First-principles data

Experimentally, bulk PdSeS (alloy, Pbca) has a band gap of 0.65 eV. According to rev-vdW-DF2, an atomically thin sheet of PdSeS in P3m1 (thickness of 5 layers) has a theoretical energy band gap of 0.0 eV. According to CAM-B3LYP, InAl4As2Sb3 in Cm has a theoretical energy band gap of 4.4 eV. At the HSE level, the (110) Ir4ScY3 surface in P4/mmm (11.6 Å thick film) shows a theoretical energy band gap of 0.0 eV. According to HSE, the (100) Rb4OBr2 surface in I4/mmm (8.1 Å thick film) has a theoretical energy band gap of 1.5 eV. At the GGA-PBEsol level, the (010) gallium niobate surface in Pnc2 (7.0 Å thick film) shows a theoretical energy band gap of 3.2 eV. At the HSE level, LaO3 in Cmcm (remark: doubtful) shows a theoretical energy band gap of 0.3 eV. According to HSE, the (100) SnPdAu2 surface in I-4m2 (6.1 Å thick film) has a theoretical energy band gap of 0.0 eV. At the HSE level, the (110) surface of RhPt2Al3 in P4/mmm (8.2 Å film) shows a theoretical energy band gap of 0.0 eV. According to SG4, PtNiCo2B4 in Cm has a theoretical energy band gap of 0.0 eV. At the SCAN level, LuY3S3O4 in Amm2 shows a theoretical energy band gap of 2.5 eV. At the TASK level, AsSCl in P3m1 shows a theoretical energy band gap of 2.0 eV. According to HSE, ZrF4 in P21/c has a theoretical energy band gap of 7.8 eV.